In the lab, SrS (Fm-3m) shows a band gap of 4.1 eV. rock-salt SrS was studied in GGA-PBEsol, where its computed band-gap energy equals 2.3 eV.
CuPt-type GaAs0.5Sb0.5 (uniaxial [0001] strain of -1.5%) was studied in GGA-PBEsol, where its volume per atom equals 25 Å³/atom.
Within r2SCAN meta-GGA, SrAl2TiO6 (R32) (at 3 gigapascals) is found to have a volume per atom of 10 Å³/atom.
A two-dimensional crystal of CrPSe4 (biaxial in-plane strain ε = +6%) was studied in HSE06 hybrid DFT, where its magnetization M equals 0.5 μB/atom.
Within GGA-PBE, Ba2TiRuO6 (Fm-3m) (+1.5% shear strain between [110] and [001]) is found to have an electronic density of states near the Fermi level (within about 0.2 eV) of 0.246 states/eV per atom, a spin polarization near EF of -85.71 %, a largest atomic spin magnetic moment of 1.348 μB, an E_strain of 0.906 meV/atom and a shear component of the stress tensor of 1.487 GPa.
When TiNiSi (Pnma) is measured, the volume is 13.19 Å³/atom (diffraction). Within SevenNet-l3i5 (machine-learned potential), E-phase TiNiSi is found to have a volume per atom of 13 Å³/atom.
SrHf3O6 (P4/mmm) was studied in PBEsol+U, where its electronic density of states near the Fermi level (within about 0.2 eV) equals 0.501 states/eV per atom.
La2ScFeO6 (Pm) was studied in WC, where its magnetization M equals 0.4 μB/atom.
Within SCAN, PtCo2Ni (P4/mmm) (lattice fixed to that of FeCo2Ni) is found to have a magnetization M of 1.3 μB/atom.
Within GGA-PBE, Cr2OTeCl2 (Pmm2) (remark: doubtful: it includes the strain energy of another functional's geometry) is found to have a ΔEf of -0.9 eV/atom.
Measurements on unstrained SiO2 (P42/mnm) find an optical gap of 8.75 eV (single crystal, 290 K, optical absorption threshold). Within PBE+D4, alpha-quartz SiO2 ((0001)-plane biaxial strain: +1.5%, cell clamped out of plane) is found to have a computed minimum direct energy gap of 5.795 eV.
A two-dimensional crystal of NbSnS4 was studied in GGA-PBE, where its work function Φ equals 5.7 eV.
Within r2SCAN meta-GGA, Al2PAs (P-4m2) is found to have a volume per atom of 22 Å³/atom.
Within GW (G0W0@PBE), ordered Hf0.5Ti0.5Se2 (P2_1/m) (P21/m chemical order, 25% hetero-pairs) is found to have a computed band-gap energy of 0.9 eV.
InGaAlAs3 (Imm2) was studied in GGA-PBEsol, where its volume per atom equals 25 Å³/atom.
Within GGA-PBEsol, Al2B2N3As (Pmm2) (at 8 gigapascals) (remark: doubtful: the gap is so narrow that the bands may be inverted) is found to have a hole conductivity effective mass (directional harmonic mean) of 0.169 m_e.